Task: estimate the r2SCAN result for Fe3Al (Fm-3m).
Answer: cell volume per atom 12.1 Å³/atom

Q: What does r2SCAN give for Pb<sub>3</sub>(AsO<sub>4</sub>)<sub>2</sub> (R-3m, no. 166)?
A: The cell volume per atom is 14.5 Å³/atom.
As measured, Pb3(AsO4)2 (P21/c) has a volume of 15.04 Å³/atom (diffraction).

Q: What does r2SCAN give for B-Nb<sub>2</sub>O<sub>5</sub> (spin-restricted)?
A: The cell volume per atom is 12.1 Å³/atom.
When Nb2O5 (C2/c) is measured, the volume is 11.91 Å³/atom (diffraction).

Q: What does r2SCAN give for AgRh2S4 (Fd-3m)?
A: The cell volume per atom is 18.3 Å³/atom.

Task: estimate the r2SCAN result for Mn5Rh2 (C2/m).
Answer: cell volume per atom 14.0 Å³/atom

Q: What does r2SCAN give for Sr<sub>2</sub>Si<sub>5</sub>N<sub>8</sub> (Pmn2<sub>1</sub>, no. 31)?
A: The cell volume per atom is 12.1 Å³/atom.

Q: What does r²SCAN+rVV10 give for Cu2SnTe2Se (Imm2)?
A: The cell volume per atom is 26.4 Å³/atom.

Q: What does HSE06 give for Ba<sub>3</sub>Ta<sub>4</sub>O<sub>12</sub> (Im-3m, no. 229)?
A: The cell volume per atom is 13.8 Å³/atom.

Task: estimate the r²SCAN+rVV10 result for CuCrP<sub>2</sub>Se<sub>6</sub> (P2<sub>1</sub>/c, no. 14).
Answer: cell volume per atom 23.0 Å³/atom

Q: What does r2SCAN give for Dy<sub>4</sub>Se<sub>7</sub> (Pban, no. 50)?
A: The cell volume per atom is 23.9 Å³/atom.

Q: What does r²SCAN+rVV10 give for Ag<sub>2</sub>Ga<sub>2</sub>Te<sub>3</sub>Se (C2, no. 5)?
A: The cell volume per atom is 28.7 Å³/atom.

Task: estimate the r2SCAN result for HfGa (Pnma, no. 62).
Answer: cell volume per atom 18.4 Å³/atom
In the lab, HfGa (Pbcm) shows a volume of 18.35 Å³/atom (diffraction).